Computed values

compound	space group	system	expt.	functional	result
cubic CdS	#216	-	volume 24.81 Å³/atom (diffraction)	rev-vdW-DF2	V/N 25.6 Å^3/atom
monoclinic Ga$_3$AlN$_3$Sb	#8	(001)-plane biaxial strain: -2.4%	-	r2SCAN+D4	V/N 14.1 Å^3/atom
Zr2CoNi	P21/m	-	-	r2SCAN	density of states within about 0.2 eV of the Fermi energy 0.818 states/eV per atom
trigonal SrMg$_2$P$_2$O$_8$	#147	-	-	PBEsol	polarization-averaged long-wavelength refractive index 1.571; extraordinary minus ordinary refractive index 0.003